DFT results

| Formula | Symmetry | Theory | Volume [Å³ per atom] | observed |
|---|---|---|---|---|
| Th3RhAl3Si2 | P-62m, no. 189 | r2SCAN | 21.1 | - |
| Sr3PbSe2S2 | I4/mmm, no. 139 | HSE06 | 28.9 | - |
| CuAlBr4 | P-42c | r²SCAN+rVV10 | 27.8 | volume 29.04 Å³/atom (293 K, diffraction) |
| γ-germanium monoselenide | - | rev-vdW-DF2 | 23.9 | GeSe (Pnma): volume 22.91 Å³/atom (diffraction) |
| Tl4UO5 | I4/m, no. 87 | r2SCAN | 19.7 | - |
| NbIrSb | F-43m, no. 216 | r2SCAN | 20.1 | - |
| MoZn2 | Cmcm, no. 63 | r2SCAN | 14.6 | - |
| lead metavanadate | P-3, no. 147 | r²SCAN+rVV10 | 12.7 | - |
| MgNiPb | Pnma | r2SCAN | 19.6 | - |
| La(CN2)F | Cmcm | HSE06 | 13.2 | - |
| LiScS2 | R-3m | r2SCAN | 18.0 | - |
| TlGeBr3 | R3c, no. 161 | r2SCAN | 35.8 | - |
| AgBiSCl2 | Cmcm, no. 63 | optB86b-vdW | 23.9 | volume 24.02 Å³/atom (diffraction) |
| CsClO3 | R3m | r2SCAN | 19.6 | volume 19.67 Å³/atom (298 K, diffraction) |
| Hf2TiC2Cl2 | R-3m, no. 166 | r²SCAN+rVV10 | 15.4 | - |
| SrAl2P2 | R-3m, no. 166 | PBE | 23.1 | - |